First-principles data

* MgZnO2 in P-4m2, pressure: 5 GPa: GW (G₀W₀@PBEsol) calculated band gap 4.0 eV [experiment: Mg0.5Zn0.5O (alloy): band gap = 4.5 eV (film)]
* Ag2InScO4 in P-3m1: GW (G₀W₀@PBE) calculated band gap 1.9 eV
* CaPbTi2O6 in P4/mmm: WC calculated band gap 1.5 eV
* D022 Pd3In, starting from I4/mmm structure 2: PBE calculated band gap 0.0 eV
* VSn2S6 in P-3m1, at 3 GPa: rev-vdW-DF2 calculated band gap 0.0 eV
* Nb2CN in Pmmm, chemically ordered, P4/mmm: r2SCAN calculated band gap 0.0 eV
* tetragonal zircon BiVO4: PBEsol calculated band gap 2.5 eV
* WC-type CrC, -2% biaxial strain parallel to (0001): PBE calculated band gap 0.0 eV
* MgZn3O4 in Pmm2, at 10 GPa: PBEsol calculated band gap 1.3 eV [experiment: MgZn3O4 (alloy, P63mc): band gap = 3.83 eV (film, optical absorption)]
* Ag2Cl in P-3m1: PW91 calculated band gap 0.0 eV
* Ga4PAs3 in R3m, constrained to the In4PAs3 lattice: PBEsol calculated band gap 0.0 eV [experiment: Ga4PAs3 (alloy, F-43m): band gap = 1.72 eV (film, photoluminescence)]
* BiGaS2Te in Imm2: r2SCAN calculated band gap 1.2 eV
* HfZrTi2O8 in Cmm2, +0.5% [100] uniaxial strain: HSE06 calculated band gap 3.9 eV
* Cs2PbSnCl6 in P4/mmm: PW91 calculated band gap 1.5 eV
* LiFeF4 in I41/amd, pressure: 5 GPa: mBJ (remark: not the ground state) calculated band gap 3.0 eV
* RbF in P63/mmc: PBE+D3(BJ) calculated band gap 5.0 eV [experiment: RbF (Fm-3m): optical gap = 9.5 eV (lowest absorption peak)]
* MnCoOS in Cm: PBE calculated band gap 0.0 eV
* ZrTi2S6 in P-3m1: rev-vdW-DF2 (remark: doubtful: the gap is so narrow that the bands may be crossed or inverted) calculated band gap 0.1 eV
* In6AlGaS8 in Amm2, -2.4% biaxial strain parallel to (010): PBE calculated band gap 1.0 eV
* Cs2AgSbCl6 double perovskite in Fm-3m: HSE06@PBE calculated band gap 2.2 eV
* TaS2 in P-3m1, constrained to the HfS2 lattice: PBE+D3(BJ) calculated band gap 0.0 eV
* fluorite CdF2, constrained to the CaF2 lattice: GW (G₀W₀@PBE) calculated band gap 5.5 eV [experiment: unstrained CdF2 (Fm-3m): band gap = 8.0 eV (approximate)]
* Hf2SnO6 in Immm: PBE0 calculated band gap 4.3 eV
* galena (PbS), +1% biaxial strain parallel to (001): HSE06@PBE calculated band gap 0.9 eV [experiment: unstrained PbS (Fm-3m): band gap = 0.41 eV (direct)]